Simulation summary

When In2SeTe (No. 166) is calculated with GGA-PBE, the magnetic moment is 0.00 μB per atom.

We ran the learned potential PET-MAD, at its own relaxed structure and not DFT's on Ca4Ga3Te (Cmcm) and found that its V_0 (MLIP-relaxed structure) is 28.15 A^3/atom, its MLIP formation energy (MLIP-relaxed structures) is -0.871 eV per atom and its machine-learned force field energy above the hull of competing phases at MLFF-optimised geometries is 24 meV/atom.

When Ru3Si2Th (No. 191) (wavelength: 633, thickness: 10) is calculated with PBE, from the optical spectrum, the ħω_p (Drude) is 4.73 eV.

We ran anisotropic Eliashberg theory in r2SCAN on RuSi2Tc2 (No. 139) and found that its anisotropic Eliashberg T_c (r2SCAN) is 4.3 K.

We ran r²SCAN on AlZr2 (No. 140) and found that its relative spread of the superconducting gap Δ_k across the Fermi surface in r2SCAN is 51 %, its clean-limit coherence length (r2SCAN) is 192 nm, its intrinsic London penetration depth calculated with r²SCAN is 65 nm, its λ_ep⟨(ħω)²⟩ with the r²SCAN functional is 184 meV² and its logarithmic average phonon frequency ω_log is 14.9 meV.

We ran r2SCAN+rVV10 on CrVO4-type thallium(III) phosphate and found that its highest Γ-point phonon frequency without LO–TO splitting is 1097 cm-1, its dominant Raman peak position (120–400 cm⁻¹ window) is 200 cm-1, its scattering efficiency S of the strongest band at Raman shifts from 120 to 400 cm⁻¹ is 497.4 10⁻⁹ per cm and steradian, its total Raman scattering efficiency in the 120–400 cm⁻¹ range (excluding LO modes) is 741.0 10⁻⁹ per cm and steradian and its integrated intensity of the strongest Raman peak between 120 and 400 cm⁻¹ relative to the whole spectrum is 40 %.

When AsMnNiP (No. 156) is calculated with r²SCAN, the largest local moment is 3.10 μB, the magnetic polarization J is 0.00 T, the magnitude of the spin polarization at the Fermi level is 0.0 % and the FM stabilisation energy against the most favourable competing order is -45 meV per magnetic atom.

When CuInSiTe4 (No. 82) is calculated with r2SCAN+rVV10, the magnetic moment is 0.00 μB per atom.

When Cl3Cs (No. 166) is calculated with r2SCAN+rVV10, the dn_avg/dP is 50.52 10⁻³ per GPa, the maximum stress-optic coefficient is 75.6 per TPa, the max. AOFM for longitudinal acoustic waves is 132.7 10⁻¹⁵ s³/kg and the largest Brillouin scattering figure of merit n⁷p²/ρv is 1373.4 10⁻⁹ m² s/kg.

We ran TASK on lithium cadmium vanadate (LiCdVO4) (No. 63) and found that its computed band gap E_g is 3.73 eV.

When CHf3N3Sc (No. 221) is calculated with r²SCAN, the mass density is 11.22 g cm⁻³, the cohesive energy is 7.48 eV per atom and the total density of states (TDOS) at E_F is 0.22 per eV per atom.

When Al2MgS2Te2 (No. 166) is calculated with r²SCAN, the computed band gap E_g is 2.80 eV.

In the lab, Br2OTh (phase not stated) shows a formation enthalpy of -270 kcal/mol (298 K). When Br2OTh (No. 194) is calculated with r²SCAN, the heat of formation is -2.85 eV per atom.

We ran r²SCAN on AlF9In2 (No. 150) and found that its mass density is 3.85 g cm⁻³, its decomposition energy (negative if stable) is 26 meV/atom and its cohesive energy is 4.49 eV per atom.

We ran GGA-PBE on BHZr (No. 166) and found that its mean atomic volume is 9.7 A^3/atom.

We ran r²SCAN on KPH2 (Imm2) and found that its magnetic moment is 0.00 μB per atom.

When Ba3O7Ti2 (No. 139) is calculated with r²SCAN, the mean atomic volume is 14.3 A^3/atom.

When MgCdIn4Se8 (F-43m) is calculated with HSE, the computed band gap E_g is 1.37 eV.

When NO2Pa2 (No. 164) is calculated with anisotropic Eliashberg theory in PBEsol, the superconducting critical temperature T_c (anisotropic Migdal–Eliashberg) is 0.0 K.

We ran GGA-PBEsol on AlLa3 (No. 221) and found that its minimum eigenvalue of the electron-phonon resistivity tensor ρ_e-ph at 300 K is 89.87 μΩ-cm, its ρ_max/ρ_min over crystal directions is 1.00, its Ziman resistivity ρ_e-ph at T = 77 K is 20.38 μΩ-cm, its phonon-limited TCR at 300 K is 0.34 % per K, its Drude scattering time τ at 300 K is 2.8 fs and its unscreened plasma energy ħω_p calculated with the PBEsol functional is 4.44 eV.

When Ag3RbSe2 (No. 12) is calculated with r2SCAN+rVV10, the electron density-of-states effective mass is 0.16 m_e, the effective electron mass m_n* in the direction of lowest mass is 0.16 m_e, the effective electron mass m_n* in the direction of largest mass is 0.20 m_e, the energy separation to the next conduction band at the CBM is 1.40 eV, the density of states effective mass of holes m_dh is 2.20 m_e and the smallest principal effective mass of holes is 0.27 m_e.

We ran HSE on KMn2AsSe (I4mm) and found that its computed minimum direct energy gap is 1.88 eV.

When P2RbRh2 (No. 139) (element: Rh) is calculated with r2SCAN, with a core hole, the average Rh 3d5/2 binding energy (core-hole method) is 308.12 eV and the site-to-site spread in Rh 3d5/2 binding energy (max − min) is 0.00 eV.

When B2GeNb2 (No. 194) is calculated with r²SCAN, the heat of formation is -0.67 eV per atom.

We ran GGA-PBEsol on Pd3CdTlPb (P-6m2) and found that its minimum eigenvalue of the electron-phonon resistivity tensor ρ_e-ph at 300 K is 6.19 μΩ-cm, its ρ_max/ρ_min over crystal directions is 5.11 and its electrical resistivity of a square nanowire 8 nm wide at 300 K is 11.5 μΩ-cm.

We ran r2SCAN+rVV10 on Na4AuBi5 (P4/mmm) and found that its signed spin polarisation of the current (majority +, minority −) is 0.0 %, its rms Fermi velocity is 10.65 10⁵ m/s, its lowest intraband plasma frequency over all polarization directions is 1.79 eV, its resistivity–MFP product is 14.1 10⁻¹⁶ Ω m², its best-axis ρλ product is 9.9 10⁻¹⁶ Ω m² and its resistivity times electron mean free path along the axis where the product is largest is 91.6 10⁻¹⁶ Ω m².

We ran r2SCAN+U on NiCoO2 (R-3m) and found that its mass density is 6.61 g cm⁻³ and its decomposition energy (negative if stable) is 2 meV/atom.

We ran r2SCAN, from the Fermi surface on Sc2Si3YZr2 (No. 63) and found that its average plasma frequency ω_p is 1.99 eV.

In experiments on CaF2 (Fm-3m), the volume is 13.50 Å³/atom (100 K, diffraction). When calcium fluoride (CaF2) (No. 225) is calculated with r2SCAN+rVV10, the mean atomic volume is 13.2 A^3/atom.

When I3InTl2 (No. 65) is calculated with r2SCAN+rVV10, averaged at 300 K, the average hole effective mass is 0.42 m_e.

We ran r²SCAN on AgHg2Te2I (Cm) and found that its heat of formation is -0.23 eV per atom.

In the lab, SnS2 (P-3m1) shows a density of 4.6 g/cm³ (specific gravity relative to water) and a cohesive energy of 3.49 eV per atom (heats of formation). We ran r2SCAN+rVV10 on SnS2 (R-3m) and found that its mass density is 4.38 g cm⁻³, its decomposition energy (negative if stable) is -86 meV/atom and its cohesive energy is 3.73 eV per atom.